Simulation summary

| Compound | Space group | System | Functional | Remark | Result | measured |
|---|---|---|---|---|---|---|
| Ru4GeSi3 | R3 | (0001) plane strained biaxially by +3% | r2SCAN | - | calculated smallest direct gap 0.282 eV | - |
| ZrW2N3 | P3m1 | - | PW91 | - | density of states within about 0.4 eV of the Fermi level 0.505 states/eV per atom | - |
| Fe2Sc3Si3 | Cmcm | - | LDA | - | lattice constant a 3.877 Å; lattice constant b 9.723 Å; lattice constant c 12.65 Å; density 4.610 g/cm³; mean distance to the nearest neighbour 2.428 Å; shortest distance from Si to its first shell of neighbours 2.221 Å | - |
| CuSe | P4/nmm | - | PET-OMat-S (machine-learned potential) | doubtful: it includes the strain energy of another functional's geometry | formation energy -0.07 eV per atom | CuSe (α, P63/mmc): formation enthalpy = -39.5 kJ/mol (298.15 K, direct synthesis calorimetry) |
| MoWN2 | P-3m1 | (0001) plane strained biaxially by +1.6% | PBEsol | - | volume 10.2 Å³ per atom | - |
| AlFeO3 | R32 | pressure: 4 GPa | rigid-ion Morse (force field) | - | volume 8.7 Å³ per atom | AlFeO3 (Pna21) at ambient pressure: volume = 9.82 Å³/atom (30 K, diffraction) |
| VMgPBr | Pmm2 | - | MACE-MPA-0 (machine-learned potential) | without LO-TO splitting | highest zone-center phonon 370 cm⁻¹ | - |
| MoHfN2 | P-3m1 | - | PBE | - | lowest optical phonon at the zone centre (negative if imaginary) 148.8 cm⁻¹ | - |
| Nd2SbO2 | I4/mmm | (110) plane strained biaxially by +2% | PBE | - | magnetic moment 1.24 μB per atom | - |
| c-BN | - | (001) plane strained biaxially by -1% | PBE0 | - | calculated smallest direct gap 11.23 eV | BN (hexagonal layered, P63/mmc): smallest direct gap = 6.36 eV (film, 300 K, photocurrent excitation spectroscopy) |
| Au3CuSn4 | P2/m | - | PET-MAD-S 1.6 (machine-learned potential) | - | volume 21.9 Å³ per atom | - |
| Mo2S3Te | P3m1 | uniaxially strained by +0.75% along [0001] | PBE+D3(BJ) | - | lattice constant a 3.229 Å; lattice constant c 12.55 Å; density 6.090 g/cm³; mean distance to the nearest neighbour 2.459 Å; shortest distance from S to its first shell of neighbours 2.397 Å; longest distance from S to its first shell of neighbours 2.420 Å | - |
| NiAs-type MgTe | P63/mmc | +2% biaxial strain parallel to (10-10), zero out-of-plane strain | BLYP | doubtful | hole mass (harmonic mean over directions) 0.266 m_e | - |
| SnGeO4 | P21/c | +1.5% biaxial strain parallel to (100), zero out-of-plane strain | PBE | - | mean distance to the nearest neighbour 1.948 Å; shortest distance from Ge to its first shell of neighbours 1.893 Å; longest distance from Ge to its first shell of neighbours 2.023 Å | - |
| Pt2IrPd3Ge3 | Pm | - | PBEsol | - | density of states within about 0.2 eV of the Fermi level 0.350 states/eV per atom | - |
| Y2Sc2InN5 | I4mm | -2% biaxial strain in the (001) plane | PBEsol | - | lattice constant a 3.244 Å; lattice constant c 23.88 Å; density 5.982 g/cm³; mean distance to the nearest neighbour 2.234 Å; shortest distance from N to its first shell of neighbours 2.141 Å; longest distance from N to its first shell of neighbours 2.742 Å | - |
| Ge3Si3N8 | P-6 | - | r2SCAN | - | calculated band gap 3.55 eV | - |
| LuSiGeNbO8 | I-4m2 | - | LDA | - | volume 10.9 Å³ per atom | - |
| Fe6VSi4 | R-3m | - | PBE | - | magnetic moment 0.00 μB per atom | - |
| CsNaGeH6 | F-43m | - | HSE06@PBE | - | calculated band gap 1.72 eV | - |
| HgNa2I4 | I-4 | at the lattice parameters of Ag2HgI4 | WC | - | calculated smallest direct gap 2.121 eV | - |
| AlIn2GaO6 | R3 | - | PBE | - | elastic Debye temperature 525.0 K | - |
| Cr2AgK3O8 | P-3m1 | - | MACE-MPA-0 (machine-learned potential) | - | lowest optical phonon at the zone centre (negative if imaginary) -34.94 cm⁻¹ | - |
| Ti3Te4 | C2/m | (001) plane strained biaxially by -0.5% | PET-OMat-S (machine-learned potential) | - | energy relative to the unstrained cell 0.354 meV/atom; mean in-plane stress, positive in tension -0.467 GPa | - |
| CdAuAlSe4 | R3m | - | MACE-MPA-0 (machine-learned potential) | - | volume 26.3 Å³ per atom | - |
| Ni4MgBa2Ge4 | Cmcm | - | PBE | - | lattice constant a 10.77 Å; lattice constant b 6.979 Å; lattice constant c 11.26 Å | - |
| MnCo2CuGe2 | P-3m1 | - | PET-OMat-S (machine-learned potential) | - | volume 12.4 Å³ per atom | - |
| RhLiRb2Br6 | P-3m1 | at the lattice parameters of Rb2LiRhCl6 | PBEsol | - | mean distance to the nearest neighbour 2.672 Å; mean distance from the Br site to its 2 nearest neighbours 2.518 Å | - |
| rutile TiO2 | P42/mnm | +1% biaxial strain parallel to (001), zero out-of-plane strain | Buckingham (force field) | - | lowest optical phonon at the zone centre (negative if imaginary) 161.8 cm⁻¹ | - |
| PdGe | P63/mmc | - | vdW-DF-C09 | doubtful: it relaxed to a cell whose proportions differ from the given one's by over 8%; without LO-TO splitting | highest zone-center phonon 213 cm⁻¹ | - |
| W4Se5Te3 | P3m1 | - | SevenNet-0+D3(BJ) (machine-learned potential) | - | bulk modulus 55 GPa | - |
| ReVTe4 | P-6m2 | pressure: 3 GPa | HSEsol | - | largest spin moment on one atom 1.713 μB | - |